Simulation summary

compound	space group	system	experiment	theory	remark	result
ordered AlSb0.25As0.75	P-43m, no. 215	-0.75% biaxial strain in the (001) plane	-	MACE-MPA-0+D3(BJ) (machine-learned potential)	-	volume 23.9 Å³ per atom
B3N2P	Imm2, no. 44	+3% shear strain between [001] and [100]	-	DFT (PBE)	-	mean distance to the nearest neighbour 1.645 Å; shortest distance from B to its first shell of neighbours 1.599 Å; longest distance from B to its first shell of neighbours 1.702 Å
niobium molybdenum nitride (NbMoN2)	P-3m1, no. 164	-4.5% uniaxial strain along [0001], other dimensions held	-	DFT (PBEsol)	-	density of states within about 0.2 eV of the Fermi level 0.363 states/eV per atom; mean Fermi velocity 6.362 10⁵ m/s; energy relative to the unstrained cell 58.46 meV/atom; uniaxial stress, positive in tension -42.22 GPa
ordered Ta0.5Nb0.5C	Pmm2, no. 25	-	-	DFT (PBEsol)	-	volume 11.3 Å³ per atom
Zr4Al3 intermetallic	P6/mmm, no. 191	+2.4% biaxial strain in the (0001) plane	-	DFT (PBE)	-	density of states within about 0.2 eV of the Fermi level 0.497 states/eV per atom; energy relative to the unstrained cell 14.94 meV/atom; mean in-plane stress, positive in tension 5.083 GPa
SnSeTe	-	freestanding sheet	-	PBEsol+SOC	-	density of states within about 0.2 eV of the Fermi level 0.358 states/eV per atom
ordered InP0.5As0.25Sb0.25	P-4m2, no. 115	at 2 GPa	-	PBE+D4	-	lowest optical phonon at the zone centre (negative if imaginary) 45.24 cm⁻¹
lead difluoride (PbF2)	Fm-3m, no. 225	+1.5% shear strain between [110] and [001]	unstrained PbF2 (Fm-3m): band gap = 5.84 eV (298 K, reflectance)	GW (G₀W₀@PBE)	-	calculated smallest direct gap 6.515 eV
CsPbIClBr	Pmmm	-	-	DFT (PBEsol)	without LO-TO splitting	highest zone-center phonon 118 cm⁻¹
Mg3Cd3S4Se2	Cm	+1.12% shear strain between [010] and [001]	-	DFT (PBEsol)	doubtful	electron effective mass 0.26 electron masses
rubidium lanthanum sulfide (RbLaS2)	R-3m, no. 166	-2% biaxial strain in the (0001) plane	-	DFT (PBE)	-	lowest optical phonon at the zone centre (negative if imaginary) 65.20 cm⁻¹
caesium lead bromide (CsPbBr3)	Amm2, no. 38	-	CsPbBr3 (Pnma): volume = 39.66 Å³/atom (293 K, diffraction)	DFT (PBEsol)	-	volume 39.3 Å³ per atom
zirconium tantalum nitride (ZrTaN2)	P-3m1, no. 164	-	-	DFT (PBE)	doubtful: it includes the strain energy of another functional's geometry	formation energy -1.22 eV per atom
titanium iridium silicide (Ti3IrSi4)	Pm, no. 6	-1.5% uniaxial strain along [100]	-	r2SCAN meta-GGA	-	longest distance from Si to its first shell of neighbours 2.711 Å; mean transverse strain 0.487 %
ordered Sc0.5Al0.5N	P3m1, no. 156	-	-	SevenNet-0 (machine-learned potential)	-	shear modulus (Hill average) 64.37 GPa; Young's modulus (Hill average) 170.7 GPa; elastic constant C11 249.4 GPa; elastic constant C12 112.1 GPa; elastic constant C13 118.1 GPa; elastic constant C33 276.5 GPa
calcium silver gallium antimonide (CaAgGaSb2)	P3m1, no. 156	+2% biaxial strain in the (0001) plane, other dimensions held	-	DFT-LDA	-	density of states within about 0.2 eV of the Fermi level 0.296 states/eV per atom